formula; symmetry; system; method; result; experimental value
SnPbSeTe; R3m, no. 160; -; DFT (PBEsol); "unit cell dimension a 4.380 Å; c-axis length 21.45 Å"; -
NbTa2N3; P-62c, no. 190; substitutional vanadium on the Ta site (6-fold site), 25% V doping; DFT (r2SCAN); "unit cell dimension a 5.173 Å; c-axis length 5.750 Å; ⟨d⟩ from the doped site to its 6 NNs 2.127 Å; atomic volume change ΔΩ/Ω0 -2.892 %"; -
B20 nickel monosilicide; -; -; DFT (PBE); "unit cell dimension a 4.519 Å; calculated density 6.244 g/cc; mean nearest-neighbor separation 2.367 Å; closest atom–atom distance 2.367 Å"; NiSi (orthorhombic, Pnma): density = 5.92 g/cm³ (theoretical density)
Zn2SeTe; P-4m2, no. 115; substitutional Bi on the Te site, 1 out of 8; DFT (PBEsol); "unit cell dimension a 4.143 Å; c-axis length 5.878 Å; ⟨d⟩ from the doped site to its 4 NNs 2.623 Å; atomic volume change ΔΩ/Ω0 0.407 %"; -
NiLaSi; I4_1md, no. 109; -1.5% biaxial strain in the (001) plane, indexed on the ordered cell; DFT (PBEsol); "unit cell dimension a 4.079 Å; c-axis length 14.02 Å"; unstrained NiLaSi (I41md): a = 4.178, c = 14.066 Å (powder XRD)
Zn2HgMgS4; P3m1, no. 156; substitutional Sb on the S site (next to 3 Hg and 1 Zn), 1 out of 16; DFT (PBE); "unit cell dimension a 3.982 Å; c-axis length 13.37 Å; ⟨d⟩ from the doped site to its 4 NNs 2.673 Å; atomic volume change ΔΩ/Ω0 1.881 %"; -
MoWTe4; P2_1/m, no. 11; substitutional Sb on the Te site (site 1 of 4), 6.25% Sb doping; PBE+D3(BJ); "unit cell dimension a 6.332 Å; b 3.474 Å; c-axis length 13.18 Å; ⟨d⟩ from the doped site to its 3 NNs 2.811 Å; atomic volume change ΔΩ/Ω0 -0.620 %"; -
Sn2TiHfS8; C2/m, no. 12; substitutional Br on the S site (next to 1 Hf and 2 Sn), 1 out of 16; DFT (PBE); "unit cell dimension a 12.53 Å; b 7.581 Å; c-axis length 7.201 Å; ⟨d⟩ from the doped site to its 3 NNs 2.881 Å; atomic volume change ΔΩ/Ω0 2.638 %"; -
GaAlSc2O6; R3, no. 146; substitutional La on the Sc site (site 2 of 2), 1 out of 8; DFT (PBEsol); "unit cell dimension a 5.175 Å; c-axis length 13.40 Å; ⟨d⟩ from the doped site to its 6 NNs 2.405 Å; atomic volume change ΔΩ/Ω0 1.545 %"; -
sodium tetraiodoaluminate; Pnma, no. 62; substitutional K on the Na site, 1 out of 4; DFT (r2SCAN); "unit cell dimension a 15.23 Å; b 8.237 Å; c-axis length 8.325 Å; ⟨d⟩ from the doped site to its 6 NNs 3.536 Å; atomic volume change ΔΩ/Ω0 3.446 %"; -
Al2Ru2Mo2WNb; P-4m2, no. 115; substitutional Zn on the Al site (site 1 of 2), 25% Zn doping; DFT (PBEsol); "unit cell dimension a 4.372 Å; c-axis length 6.180 Å; ⟨d⟩ from the doped site to its 8 NNs 2.674 Å; atomic volume change ΔΩ/Ω0 -0.231 %"; -
strontium zirconium oxide; Imma, no. 74; substitutional Hf on the Zr site, 1 out of 6; DFT (PBE); "unit cell dimension a 5.860 Å; b 8.226 Å; c-axis length 5.866 Å; ⟨d⟩ from the doped site to its 6 NNs 2.099 Å; atomic volume change ΔΩ/Ω0 -0.222 %"; -
RbAgO; I4/mmm; Pb substituting for Ag, 1 in 12; DFT (PBEsol); "unit cell dimension a 10.06 Å; c-axis length 5.740 Å; ⟨d⟩ from the doped site to its 2 NNs 2.204 Å; atomic volume change ΔΩ/Ω0 1.590 %"; -
Sb4Se3Te3; C2/m; -; PBE+D3(BJ); "unit cell dimension a 19.51 Å; b 4.150 Å; c-axis length 7.191 Å; β (conventional cell) 96.68 degrees"; -
GaIn3P4; R3m, no. 160; -; DFT (r2SCAN); "unit cell dimension a 4.095 Å; c-axis length 40.22 Å"; -
GaInAsSb; R3m, no. 160; substitutional Mg on the In site, 1 out of 7; DFT (PBE); "unit cell dimension a 4.330 Å; c-axis length 21.92 Å; ⟨d⟩ from the doped site to its 4 NNs 2.706 Å; atomic volume change ΔΩ/Ω0 -1.364 %"; -
MoNb; Cmmm, no. 65; -; DFT (PBE); "unit cell dimension a 3.211 Å; b 4.575 Å; c-axis length 13.78 Å; calculated density 9.293 g/cc; mean nearest-neighbor separation 2.748 Å; closest atom–atom distance 2.704 Å"; -
NbSe2Br2; -; isolated sheet; DFT (PBEsol); "unit cell dimension a 6.586 Å; b 11.60 Å; vertical height h between the lowest and highest atoms 4.335 Å"; -
CdCaGeP2; P6_3mc, no. 186; substitutional Sr on the Ca site, 1 out of 8; DFT (PBEsol); "unit cell dimension a 3.964 Å; c-axis length 16.77 Å; ⟨d⟩ from the doped site to its 6 NNs 2.981 Å; atomic volume change ΔΩ/Ω0 0.783 %"; -
antimony(III) selenide; Pnma, no. 62; -; PBE+D3(BJ); "unit cell dimension a 11.68 Å; b 3.987 Å; c-axis length 11.32 Å; calculated density 6.052 g/cc; mean nearest-neighbor separation 2.691 Å; average interlayer distance d 5.839 Å"; a = 11.775, b = 3.975, c = 11.626 Å (orthorhombic, 300 K, Pnma setting, powder XRD, on the paper's own axes), density = 5.81 g/cm³ (orthorhombic, 298 K)
Rh2LaB2C; I4/mmm, no. 139; -; DFT (PBEsol); "unit cell dimension a 3.851 Å; c-axis length 10.26 Å"; a = 3.896, c = 10.247 Å (polycrystal, powder X-ray diffraction)
W4GeSi7; Pm, no. 6; substitutional In on the Si site (site 4 of 7), 14.3% In doping; DFT (PBE); "unit cell dimension a 4.694 Å; b 4.630 Å; c-axis length 8.114 Å; ⟨d⟩ from the doped site to its 10 NNs 2.764 Å; atomic volume change ΔΩ/Ω0 5.735 %"; -
rock salt calcium selenide; Fm-3m, no. 225; -; DFT (r2SCAN); "unit cell dimension a 5.943 Å; calculated density 3.767 g/cc; mean nearest-neighbor separation 2.971 Å; closest atom–atom distance 2.971 Å"; a = 5.92 Å (cF8), density = 3.82 g/cm³
Hf6CN3; Pm, no. 6; -; DFT (r2SCAN); "unit cell dimension a 5.577 Å; b 3.221 Å; c-axis length 7.998 Å; β (conventional cell) 103.4 degrees"; -